Simulation summary

Hg3CdO4 [C2/m, #12] by r2SCAN+rVV10 => atomic volume 16 Å³ per atom
KLi3CuBr5 [P21] by r2SCAN+rVV10 => atomic volume 27 Å³ per atom
NaEuO2 [I41/amd, #141] by r²SCAN => maximum magnetic moment on an individual atom 5.96 μB, magnetisation μ_0M 1.21 T
PbF2 [I4/mmm, #139] by GGA-PBE => atomic volume 15 Å³ per atom; vs observed: PbF2 (Fm-3m): volume 17.38 Å³/atom (diffraction)
Na4FeO4 [P-1, #2] by GGA-PBE => maximum magnetic moment on an individual atom 2.67 μB, magnetisation μ_0M 0.00 T, E(lowest non-FM order) − E(FM) -14 meV per magnetic atom; vs observed: ordered moment 3.36 μB (for Fe, give or take 0.12, at 2 K, by neutron diffraction, on a powder)
Hf3Te2S2Br4 [P2/m, #10] by r²SCAN => atomic volume 31 Å³ per atom
Na2MnCl4 [Pbam, #55] by r2SCAN+rVV10 => mass per unit volume 2.62 g/cc, formation energy ΔE_cp relative to the most competing phases 3 meV per atom, cohesive energy 3.51 eV/atom; vs observed: density 2.53 g/cm³ (Sr2PbO4 type, single crystal, flotation in toluene)
Be2B2O5 [P21] by the Bethe-Salpeter equation (on r2SCAN's bands) => S_1 exciton binding energy (BSE) 1.200 eV, E(first bright exciton) − E(S_1) 0.000 meV, splitting between the lowest singlet and the first non-dark singlet 0.000 meV, total oscillator strength per unit volume of the lowest-energy bright exciton 0.18 per nm³, oscillator strength of the first bright exciton along its strongest polarization direction 0.5 per nm³, energy of the lowest singlet exciton relative to the lowest triplet 232.4 meV
FeRhAs [Pnma] by r²SCAN => mass per unit volume 9.04 g/cc, N(E_F) 0.26 per eV per atom
LaCo5H3 [Amm2, #38] by r²SCAN => mass per unit volume 7.46 g/cc, formation energy ΔE_cp relative to the most competing phases 258 meV per atom, cohesive energy 3.89 eV/atom, N(E_F) 0.51 per eV per atom
CoO2 [I41/amd] by r²SCAN => formation enthalpy -0.9 eV/atom
CsFeUO5 [P-3m1, #164] by GGA-PBEsol => formation enthalpy -2.3 eV/atom
CuTiF6 [P21/c, #14] by r2SCAN+U => magnetization M 0.0 μB per atom
CaSb2Br2 [R-3m, #166] by HSE06 => calculated direct band gap 2.10 eV
Nb3CN2 [P-3m1, #164] by GGA-PBE => atomic volume 11 Å³ per atom
PtGeSe [Pca21] by GGA-PBE => calculated direct band gap 0.87 eV